{"formula": "NiGeSb", "sg": "P2_1/c", "xc": "r2SCAN meta-GGA", "bulk modulus K [GPa]": 106}
{"formula": "PdLu2O4", "sg": "Cmce", "case": "(310)-oriented surface", "xc": "r2SCAN meta-GGA", "surface energy per unit area [J/m^2]": 1.61}
{"formula": "VSc4Zn3Ag8F28", "sg": "P-1", "xc": "HSE06 hybrid DFT", "calculated smallest direct gap [eV]": 0.33}
{"formula": "YKSe2", "sg": "R-3m", "xc": "r2SCAN+rVV10", "formation energy [eV atom⁻¹]": -2.06}
{"formula": "murdochite-type MnMg6O8", "xc": "r2SCAN+U+rVV10", "formation energy [eV atom⁻¹]": -2.85}
{"formula": "VTi2C3", "sg": "P-3m1", "xc": "r2SCAN meta-GGA", "⟨γ⟩_Wulff [J/m^2]": 1.542, "surface area fraction of the dominant form on the equilibrium crystal shape [%]": 100, "flatness of the Wulff polyhedron": 1, "elongation ratio of the Wulff shape": 1, "sphericity of the Wulff shape": 0.81, "5 nm particle formation energy [eV atom⁻¹]": -0.702}
{"formula": "Pd3Ru3Ta2", "sg": "Pmmm", "xc": "r2SCAN meta-GGA", "bulk modulus K [GPa]": 265}
{"formula": "Fe2La2Si2C", "sg": "C2/m", "xc": "r2SCAN meta-GGA", "elongation ratio of the Wulff shape": 1.03, "flatness of the Wulff polyhedron": 1.65, "surface area fraction of the dominant form on the equilibrium crystal shape [%]": 31, "⟨γ⟩_Wulff [J/m^2]": 1.23, "5 nm particle formation energy [eV atom⁻¹]": -0.322, "sphericity of the Wulff shape": 0.89}
{"formula": "PrBi7In8O24", "sg": "P1", "xc": "r2SCANh", "remark": "4f levels left out", "calculated VBM–CBM gap [eV]": 4.11}
{"formula": "Mg2Cd2TeSe3", "sg": "C2", "case": "Ag on Cd's site", "xc": "the study of a defect (r2SCAN+rVV10, along one configuration coordinate)", "full width at half height of the defect luminescence band at 300 K [eV]": 0.27, "defect Huang-Rhys factor S": 9.1}
{"formula": "Ba2SrAs2O8", "sg": "R-3m", "xc": "r2SCAN meta-GGA", "cell volume per atom [Å³/atom]": 15.3}
{"formula": "Rh7La3As4", "sg": "C2/m", "xc": "r2SCAN meta-GGA", "density ρ [g/cm3]": 9.42, "ΔE vs. competing phases [meV per atom]": 54, "E_coh [eV atom⁻¹]": 5.32, "electronic density of states at the Fermi level N(EF) [per eV per atom]": 0.64}
{"formula": "trirutile Ta2ZnO6", "xc": "r2SCAN meta-GGA", "static k value": 39.6, "lab value": "Ta2ZnO6 (Pbcn): static permittivity 38 (ceramic, microwave frequency)"}
{"formula": "Pb8Zr4Ti3SiO24", "sg": "I4mm", "case": "(105) surface", "xc": "r2SCAN meta-GGA", "surface energy per unit area [J/m^2]": 0.89}
{"formula": "Bi5MnZr8Hf2", "sg": "I422", "xc": "r2SCAN meta-GGA", "largest atomic magnetic moment [Bohr magnetons]": 3.79, "μ_0M_s [T]": 0.00, "magnitude of the spin polarisation P at the Fermi energy [%]": 0.00, "lowest energy among non-FM spin configurations, referenced to FM [meV per magnetic atom]": -25}
{"formula": "AlInCu2Se4", "sg": "I-4", "xc": "r2SCAN+rVV10", "formation energy [eV atom⁻¹]": -0.63}
{"formula": "Tm8Pb15GeSb8O48", "sg": "P1", "xc": "r2SCANh", "remark": "4f levels left out", "calculated SOC-corrected band gap [eV]": 3.51}
{"formula": "ordered Hf0.125Zr0.875", "sg": "Immm", "xc": "r2SCAN meta-GGA", "net magnetization [μB per atom]": 0.00}
{"formula": "cubic SrTiO3", "sg": "Pm-3m", "xc": "r2SCAN meta-GGA", "formation energy [eV atom⁻¹]": -3.45, "lab value": "formation enthalpy -1671 kJ/mol (298 K, Kubaschewski's thermochemical tables)"}
{"formula": "c-BAs", "case": "no spin", "xc": "HSEsol", "formation energy [eV atom⁻¹]": -0.13}
{"formula": "InNi2Th", "sg": "Pmma", "xc": "r2SCAN meta-GGA", "E_surf for the lowest-energy termination of the most easily formed face [J/m^2]": 0.86, "Φ (lowest-energy face, lowest-energy termination) [eV]": 3.97}
{"formula": "Be8Si8BiSb15", "sg": "C2", "xc": "HSEsol", "cell volume per atom [Å³/atom]": 24.0}
{"formula": "IrCa16Si7O32", "sg": "Cm", "xc": "HSE06 hybrid DFT", "calculated VBM–CBM gap [eV]": 2.04}
{"formula": "Cs2SbF5", "sg": "Cmcm", "case": "(101)-oriented surface", "xc": "band alignment in G0W0 (on r2SCAN's bands)", "G0W0 ionization potential [eV]": 7.59, "E_vac − E_CBM (G_0W_0) [eV]": -0.59}
{"formula": "Al2Ni3Ca", "sg": "P6/mmm", "case": "(20-21)-oriented surface, no spin", "xc": "r2SCAN meta-GGA", "surface energy per unit area [J/m^2]": 1.65}
{"formula": "AlGeTe", "sg": "R-3m", "xc": "DD-RSH-CAM with spin-orbit coupling", "calculated VBM–CBM gap [eV]": 1.44}
{"formula": "Sr2Hf3O8", "sg": "C2/m", "xc": "PBEsol ΔSCF, scaled to measurement", "estimated energy of the first Ce³⁺ 4f–5d absorption band [eV]": 3.85}
{"formula": "Nb8Sn7MgO28", "sg": "C2", "case": "start: r²SCAN", "xc": "GW (G0W0 from r2SCAN)", "calculated VBM–CBM gap [eV]": 3.70}
{"formula": "La2BeGa2O7", "sg": "P-421m", "case": "(201) surface", "xc": "r2SCAN meta-GGA", "ionisation energy [eV]": 5.95}
{"formula": "Ta9Ni2S6", "sg": "P-62m", "case": "(11-20)-oriented surface, no spin", "xc": "r2SCAN meta-GGA", "surface energy per unit area [J/m^2]": 1.44}
{"formula": "MgHgO2", "sg": "R-3m", "xc": "r2SCAN+rVV10", "density ρ [g/cm3]": 9.14, "ΔE vs. competing phases [meV per atom]": 159, "E_coh [eV atom⁻¹]": 3.64}
{"formula": "Nb2Al", "sg": "P42/mnm", "xc": "r2SCAN meta-GGA", "modulus of rigidity [GPa]": 90, "Young's modulus (Y) [GPa]": 229}